{"compound": "Er-211 (Er-211)", "method": "r²SCAN", "remark": "4f levels left out", "calculated direct gap E_g^dir [eV]": 1.59}
{"compound": "dicesium tin hexaiodide", "space_group": "Fm-3m, cubic", "system": "on the r2SCAN+rVV10 structure", "method": "QSGW with the vertex", "calculated direct gap E_g^dir [eV]": 1.73}
{"compound": "KCu3S2", "space_group": "C2/m", "measured": "band gap = 1.46 eV (powder, UV-vis absorption)", "method": "AM05", "calculated direct gap E_g^dir [eV]": 0.54}
{"compound": "Cd4P2I3", "space_group": "Pbca, orthorhombic", "method": "r2SCAN+D4", "calculated direct gap E_g^dir [eV]": 1.99}
{"compound": "omeiite (OsAs2)", "space_group": "Pnnm", "system": "on the r2SCAN structure", "method": "G0W0 from r2SCAN", "calculated direct gap E_g^dir [eV]": 1.25}
{"compound": "tetragonal neodymium orthovanadate", "system": "on the r2SCAN structure", "measured": "band gap = 3.72 eV (zircon, single crystal, optical absorption)", "method": "DD-r2SCANH", "remark": "4f levels left out", "calculated direct gap E_g^dir [eV]": 5.63}
{"compound": "pyrite ferrous disulfide", "space_group": "Pa-3, cubic", "system": "on the r2SCAN structure", "method": "HISS", "calculated direct gap E_g^dir [eV]": 3.01}
{"compound": "Ba6BiB3S12", "space_group": "P21/c, monoclinic", "method": "HSE06, corrected for spin-orbit coupling", "calculated direct gap E_g^dir [eV]": 3.13}
{"compound": "matlockite-type BaClF", "space_group": "P4/nmm", "method": "PBE0", "calculated direct gap E_g^dir [eV]": 7.59}
{"compound": "perrhenic anhydride", "space_group": "P212121, orthorhombic", "method": "HSE06+D3", "remark": "D3 may have made this false", "calculated direct gap E_g^dir [eV]": 4.36}
{"compound": "SrSn2Se4", "space_group": "Fdd2, orthorhombic", "method": "vdW-DF3-opt2", "remark": "it relaxed far from the starting structure", "calculated direct gap E_g^dir [eV]": 1.13}
{"compound": "rock-salt PbTe", "space_group": "Fm-3m", "measured": "smallest direct gap = 0.32 eV (rocksalt, 300 K, direct)", "method": "r2SCAN0", "calculated direct gap E_g^dir [eV]": 1.93}